At the HSE12 level, a (110) film of WMoGe4 (about 9 Å thick, with Ti for the outermost Mo) shows a calculated band gap of 0.00 eV.
At the DFT (PBEsol) level, Nb2Fe3Si [P63/mmc] (remark: doubtful) shows a lattice constant a of 4.776 Å and a lattice constant c of 7.758 Å.
At the r²SCAN+D3(BJ) level, the hexagonal Al3CuTi2 (10-10) surface [P63/mmc] (13.3 Å thick) shows a density of states within about 0.2 eV of the Fermi level of 0.548 states/eV per atom, a spin polarisation near the Fermi level of -26.22 % and a largest spin moment on one atom of 0.866 μB.
According to vdW-DF3-opt2, a chromium substitutional on molybdenum in rocksaline MoMgN2 (doped with 12.5% chromium) has a calculated widest gap near the Fermi level of 0.364 eV and a calculated gap between filled and empty levels of 0.364 eV.
According to DFT (PBEsol), the tetragonal Sc2Sb (101) surface [P4/nmm] (11.0 Å thick) has a density of states within about 0.2 eV of the Fermi level of 1.468 states/eV per atom.
According to DFT (LDA), a film with its surfaces parallel to the (100) planes of AlCuCa (slab thickness of about 14 Å, indexed in the ordered cell, Cu atoms nearest the surface replaced with Ag) has a work function of 3.69 eV.
At the hybrid DFT (HSE06) level, an oxygen substitutional on nitrogen (site 2 of 4) in trigonal Ti2ZrN3 [P-3m1] (substitution level 1/24) shows a substitution energy of -1.63 eV.
According to rMS-RPBEl, a sulfur substitutional on bromine in tetragonal LiBrF4 [I-4] (doped with 25% sulfur) has a net spin moment of the cell of 1 μB and a largest spin moment on one atom of 0.423 μB.
According to PET-OMat-S (machine-learned potential), rhombohedral In2Ni2Mg3 [R-3m] has an elastic constant C44 of 24.42 GPa, a Poisson's ratio (Hill average) of 0.323, a longitudinal speed of sound in a polycrystal of 4.282 km/s, a transverse speed of sound in a polycrystal of 2.192 km/s and an elastic Debye temperature of 279.1 K.
According to PET-OMat-S (machine-learned potential), hexagonal rubidium nickel tribromide [P63/mmc] (remark: not the ground state) has a volume of 30.2 Å³ per atom. Experimentally, it has a volume of 28.40 Å³/atom (diffraction).
According to DFT (r2SCAN), Fe4AsP3Se4 [P1] has a volume of 14.7 Å³ per atom.
At the DFT (PBEsol) level, rhombohedral Hf2TiCr2N5 [R-3m] shows a density of states within about 0.4 eV of the Fermi level of 0.421 states/eV per atom, a spin polarisation near the Fermi level of 16.69 % and a largest spin moment on one atom of 2.163 μB.
At the MACE-MPA-0 (machine-learned potential) level, a silicon substitutional on carbon (next to 3 Nb and 3 Zr) in rhombohedral Nb3ZrC4 [R-3m] (substitution level 1/16) shows a substitution energy of 2.63 eV.
At the DFT (LDA) level, the hexagonal Ru3Cr (0001) surface [P63/mmc] (6.3 Å thick) shows a density of states within about 0.2 eV of the Fermi level of 1.155 states/eV per atom, a spin polarisation near the Fermi level of -13.45 % and a largest spin moment on one atom of 0.806 μB.
According to r²SCAN+SOC, cubic Rh3La4 [I-43d] (remark: doubtful: the average over energy may be far from the value at the Fermi level itself, and can even change the other way) has a density of states within about 0.4 eV of the Fermi level of 0.554 states/eV per atom.
According to HSE12s, hexagonal Au5Ta [P-62m] has a calculated band gap of 0.00 eV.